DFT results

formula	space group	functional	calculated least direct gap [eV]	lab value
BaCdP2O7	No. 2	HSE06	5.90	-
CsLiPb2Te3	No. 160	HSE06	2.05	-
columbite TiO2	-	r²SCAN	3.08	TiO2 (anatase, I41/amd): smallest direct gap 3.98 eV (experiment quoted from earlier work)
BaCrS2	No. 129	HSE06	1.10	-